First-principles data

Q: What does PBEsol give for molybdenum diphosphide (MoP2) (Cmc21, orthorhombic) (+2% biaxial strain parallel to (100))?
A: The calculated band-gap energy is 0.0 eV.
When unstrained MoP2 (orthorhombic Cmc21) is measured, the band gap is 0 eV (metallic, no gap).

Q: What does r²SCAN give for W2Nb (Cmcm, orthorhombic) (-2.4% biaxial strain parallel to (100))?
A: The calculated band-gap energy is 0.0 eV.

Q: What does HSE06 give for LaFe2In2B (P4/mmm)?
A: The calculated band-gap energy is 0.0 eV.

Task: estimate the HSE06 result for LaPdMnGe2 (I-4m2, tetragonal) (external pressure of 5 GPa).
Answer: calculated band-gap energy 0.0 eV

Task: estimate the r²SCAN result for Sc2ZnIn (P4/mmm, tetragonal) (shear strain of +4.5% between the [100] and [001] directions).
Answer: calculated band-gap energy 0.0 eV

Q: What does HSE06 give for TlNaAg2Se2 (P-3m1, trigonal)?
A: The calculated band-gap energy is 0.7 eV.

Task: estimate the HSE06 result for GaAl2N3 (I4/mmm, tetragonal).
Answer: calculated band-gap energy 4.0 eV
Experiment gives GaAl2N3 (alloy, P63mc) a band gap of 4.87 eV (film, optical transmittance and reflectance).

Task: estimate the HSE06 result for CoCu2In2 (P3m1) (at 16 GPa).
Answer: calculated band-gap energy 0.0 eV